Calculated properties

Au3NbSe2Te2 (space group Cmm2) was studied in SevenNet-0 (machine-learned potential), where its formation energy equals -0.35 eV/atom.
Hf6Mo2Pd3W (space group Cmmm) was studied in PBEsol (remark: doubtful: it relaxed to a cell whose proportions differ from the given one's by over 8%), where its longitudinal speed of sound in a polycrystal equals 4.310 km/s, its transverse speed of sound in a polycrystal equals 2.155 km/s and its elastic Debye temperature equals 276.2 K.
IrRh2Zn (space group I4/mmm) was studied in r²SCAN, where its density of states within about 0.2 eV of the Fermi level equals 0.662 states/eV per atom, its mean Fermi velocity equals 3.906 10⁵ m/s, its Drude plasma energy (mean over directions) equals 4.831 eV, its Drude plasma energy (in the basal plane) equals 5.197 eV, its Drude plasma energy (along c) equals 4.000 eV and its resistivity times mean free path, ρλ (mean over directions) equals 10.39 10⁻¹⁶ Ω m².
Within HSE12s, BaMgPdCd (space group Cm) is found to have a density of states within about 0.4 eV of the Fermi level of 0.504 states/eV per atom.
Within r2SCAN+D3(BJ), AlBiS6Sb2 (space group R3m) is found to have a hole mass (harmonic mean over directions) of 1.023 m_e.
Within GFN1-xTB (tight binding), PbSe2 (space group I4/mcm) (-1.5% [100] uniaxial strain) is found to have an energy relative to the unstrained cell of 1.463 meV/atom and a uniaxial stress, positive in tension of -1.319 GPa.
Within WC, HfZrS3Se (space group Pm) is found to have a hole mass (harmonic mean over directions) of 0.307 m_e.
hexagonal GaP (under an applied pressure of 2 GPa) was studied in WC, where its computed band gap equals 1.34 eV. When GaP (P63mc) is measured, the band gap is 2.19 eV (nanostructure, film, 10 K, photoluminescence excitation).
AlCuPtTi (space group F-43m) was studied in SCAN (remark: doubtful: it includes the strain energy of another functional's geometry), where its formation energy equals -0.95 eV/atom.
Within r²SCAN, MgRhZr2 (space group P4mm) (+0.5% [110] uniaxial strain) is found to have a lattice constant a of 3.259 Å, a lattice constant c of 7.422 Å, a density of 6.524 g/cm³, a mean distance to the nearest neighbour of 2.847 Å, a shortest distance from Zr to its first shell of neighbours of 2.744 Å and a longest distance from Zr to its first shell of neighbours of 3.821 Å.
Al3CuRu2 (space group Cmmm) (under an applied pressure of 7.5 GPa) was studied in PBEsol (remark: without LO-TO splitting), where its highest zone-center phonon equals 415 cm-1.
Within MS-PBEl, VFeF6 (space group R-3) (-1% biaxial strain in the (0001) plane) is found to have a magnetic moment of 0.38 μB/atom.